We ran optB88-vdW//rev-vdW-DF2 on the (100) RuAl surface (Pm-3m) (outer planes as cut: Ru/Al/Ru/Al at depths of 0.0/1.5/3.0/4.5 Å) (remark: not checked against measurements) and found that its work function is 4.60 eV.
We ran RPBE on rescaled PBEsol geometries on the (3 -1 1) free surface of NiAl (Pm-3m) (unreconstructed, vicinal to Al-ended (100), second lowest-energy edge termination in PBEsol at midway chemical potentials, whose least coordinated atom is Al with 6 neighbours, stoichiometric) (remark: not checked against measurements) and found that its work function is 3.89 eV.
When the (130) ScSi surface (Cmcm) (outer planes as cut: Si/Si/Sc/Sc at depths of 0.0/1.3/1.7/2.1 Å, axes: 4.0 × 9.9 × 3.7 Å) is calculated with optB88-vdW//rev-vdW-DF2 (remark: not checked against measurements), the work function is 5.28 eV.
When the (101) ZrAl3 surface (I4/mmm) (outer planes as cut: Al/Al/Al/Zr at depths of 0.0/0.5/1.0/1.5 Å, axes: 4.0 × 4.0 × 17.3 Å) is calculated with optB88-vdW//rev-vdW-DF2 (remark: not checked against measurements), the work function is 4.70 eV. As measured, ZrAl3 (phase not stated) has a work function of 3.31 eV (1400 K, approximate).
We ran r2SCAN+rVV10//rev-vdW-DF2 on the (10-12) NbSi2 surface (P6422) (outer planes as cut: Nb/Nb/Si/Si at depths of 0.0/0.4/0.5/0.8 Å) (remark: not checked against measurements) and found that its work function is 3.84 eV. Experiment gives NbSi2 (P6222) a work function of 4.19 eV (298 K).
When Cu(100) with 1/4 ML of substitutional Pd in the topmost layer is calculated with RPBE (remark: the added element's arrangement is assumed), the work function is 4.49 eV.
We ran RPBE//rev-vdW-DF2 on the (001) Rh2Si surface (Pnma) (outer planes as cut: Rh/Si/Rh/Rh at depths of 0.0/0.3/0.9/1.7 Å, axes: 5.5 × 3.9 × 7.4 Å) (remark: not checked against measurements) and found that its work function is 4.58 eV.
When one layer of pseudomorphic Nb on Mo(110) is calculated with PBEsol (remark: the added element's arrangement is assumed), the work function is 4.67 eV.
When cleavage through a sheet of Re on Al sites in the (111) plane of Al (Fm-3m) (3.63 Re per nm² or 1 per 4 primitive cells of the plane, neutral cell, cut between atomic planes 2.30 Å apart, with Re on the relaxed surface after cleaving) is calculated with r2SCAN, the work function (of the face with Re) is 4.29 eV.
When the (100) RhSi surface (Pnma) (outer planes as cut: Si/Rh2/Si/Si at depths of 0.0/1.0/2.1/2.8 Å, axes: 5.6 × 3.1 × 6.4 Å) is calculated with r2SCAN+rVV10//rev-vdW-DF2 (remark: not checked against measurements), the work function is 4.93 eV.
When Au(100) surface is calculated with RPBE, the work function is 4.89 eV.
When the (210) CoSi2 surface (Fm-3m) (outer planes as cut: Co/Si2/Co/Si2 at depths of 0.0/0.6/1.2/1.8 Å) is calculated with r2SCAN+rVV10//rev-vdW-DF2 (remark: not checked against measurements), the work function is 4.46 eV. Experiment gives CoSi2 (Fm-3m) a work function of 4.4 eV (approximate mid-value of reported values).
When Ru(0001) with Ir in a quarter of its top layer is calculated with PBEsol (remark: the added element's arrangement is assumed), the work function is 5.29 eV.
When the (021) ZrSi2 surface (Cmcm) (outer planes as cut: Si/Si/Zr/Zr at depths of 0.0/0.4/1.0/1.3 Å, axes: 3.7 × 14.8 × 3.7 Å) is calculated with r2SCAN+rVV10//rev-vdW-DF2 (remark: not checked against measurements), the work function is 4.88 eV. Experimentally, ZrSi2 (Cmcm) has a work function of 3.8 eV (298 K).
When the (110) surface of Pt2Si (I4/mmm) (outer planes as cut: Si/Pt2/Si/Pt2 at depths of 0.0/1.4/2.8/4.2 Å, axes: 4.0 × 4.0 × 6.0 Å) is calculated with r2SCAN+rVV10//rev-vdW-DF2 (remark: not checked against measurements), the work function is 4.55 eV. Experimentally, Pt2Si (I4/mmm) has a work function of 5.17 eV (photoemission in ultrahigh vacuum).
We ran r2SCAN+rVV10//rev-vdW-DF2 on the (011) surface of IrSi (Pnma) (outer planes as cut: Si2/Ir2/Ir2/Si2 at depths of 0.0/0.8/1.1/1.8 Å, axes: 5.6 × 3.3 × 6.3 Å) (remark: not checked against measurements) and found that its work function is 4.89 eV. When IrSi (Pnma) is measured, the work function is 5.08 eV (photoemission in UHV).
When the (110) surface of Mo3Al (Pm-3n) (outer planes as cut: Al2/Mo2/Mo2/Mo2 at depths of 0.0/0.9/1.8/2.6 Å) is calculated with rev-vdW-DF2 (remark: not checked against measurements), the work function is 4.36 eV.
We ran r2SCAN+rVV10 on rescaled PBEsol geometries on the (2 2 -1) surface of MoSi2 (C11b structure, unreconstructed, vicinal to (110), third lowest-energy edge termination in PBEsol at midway chemical potentials, whose least coordinated atom is Mo with 5 neighbours, with 1 fewer Si atom per period than the crystal and its terraces would have) (remark: not checked against measurements; run without spin, though a magnetic state lies lower) and found that its work function is 3.89 eV.
When the (301) surface of CoSi (P213) (outer planes as cut: Si/Si/Co/Co at depths of 0.0/0.1/0.4/0.6 Å) is calculated with RPBE//rev-vdW-DF2 (remark: not checked against measurements), the work function is 4.42 eV. In experiments on CoSi (P213), the work function is 4.87 eV (polycrystal).
We ran rev-vdW-DF2 on the (103) Al3Ta surface (I4/mmm) (outer planes as cut: Ta/Al/Al/Al at depths of 0.0/0.6/1.1/1.7 Å, axes: 3.8 × 3.8 × 8.6 Å) (remark: not checked against measurements) and found that its work function is 4.05 eV. In the lab, Al3Ta (phase not stated) shows a work function of 3 eV (1500 K, approximate).
We ran rev-vdW-DF2 on the (10-10) Ni2Al3 surface (P-3m1) (outer planes as cut: AlNi/Al/AlNi/AlNi at depths of 0.0/1.2/2.3/3.5 Å, axes: 4.0 × 4.0 × 4.9 Å) (remark: not checked against measurements) and found that its work function is 4.77 eV.
When the (010) TiSi2 surface (Fddd) (outer planes as cut: Si/Si/Ti/Si at depths of 0.0/0.6/1.4/2.1 Å, axes: 4.8 × 8.3 × 8.5 Å) is calculated with RPBE//rev-vdW-DF2 (remark: not checked against measurements), the work function is 4.30 eV. In experiments on TiSi2 (Fddd), the work function is 3.95 eV.
When the (101) NiSi surface (Pnma) (outer planes as cut: Si/Si/Si/Ni at depths of 0.0/0.7/1.4/1.5 Å, axes: 5.2 × 3.4 × 5.6 Å) is calculated with rev-vdW-DF2 (remark: not checked against measurements), the work function is 5.07 eV. When NiSi (Pnma) is measured, the work function is 4.84 eV.
We ran rev-vdW-DF2 on the (221) NiSi2 surface (Fm-3m) (outer planes as cut: Si2/Ni/Si2/Ni at depths of 0.0/0.5/0.9/1.4 Å) (remark: not checked against measurements) and found that its work function is 5.01 eV. Measurements on NiSi2 (Fm-3m) find a work function of 5.03 eV.
We ran r2SCAN+rVV10 on rescaled PBEsol geometries on the (5 -1 1) free surface of Rh (Fm-3m) (non-reconstructed, misoriented from the (100) plane) (remark: not checked against measurements) and found that its work function is 4.98 eV.
When the (111) surface of HfSi (Pnma) (outer planes as cut: Hf/Si/Si/Hf at depths of 0.0/0.7/1.0/1.7 Å, axes: 6.9 × 3.8 × 5.2 Å) is calculated with rev-vdW-DF2 (remark: not checked against measurements), the work function is 3.72 eV.
When the (110) CuAl surface (C2/m) (outer planes as cut: Al/Cu/Al/Cu at depths of 0.0/0.5/0.8/1.0 Å, axes: 12.1 × 4.1 × 6.9 Å) is calculated with rev-vdW-DF2 (remark: not checked against measurements), the work function is 4.61 eV.
We ran RPBE//rev-vdW-DF2 on the (110) PdAl surface (P213) (outer planes as cut: AlPd/Pd/Pd/AlPd at depths of 0.0/0.7/1.0/1.7 Å) (remark: not checked against measurements) and found that its work function is 4.34 eV.
We ran rev-vdW-DF2 on the (101) TiSi surface (Pnma) (outer planes as cut: Si/TiSi/Ti/Ti at depths of 0.0/0.4/1.4/1.8 Å, axes: 6.5 × 3.6 × 5.0 Å) (remark: not checked against measurements) and found that its work function is 4.82 eV.
When TiN(111), with a full layer of F in the places of the next N is calculated with rev-vdW-DF2 (remark: an idealized termination), the work function is 4.67 eV.
We ran rev-vdW-DF2 on the (10-11) WAl5 surface (P6322) (outer planes as cut: Al/Al/Al/Al at depths of 0.0/0.3/0.6/1.0 Å, number 2 by rising energy of 3 such terminations, which differ deeper down) (remark: not checked against measurements) and found that its work function is 4.34 eV.
We ran RPBE//rev-vdW-DF2 on the (111) surface of Ir (Fm-3m) (remark: not checked against measurements) and found that its work function is 5.33 eV. Experiment gives Ir (fcc, Fm-3m) a work function of 5.76 eV ((111) face, listed as experimental).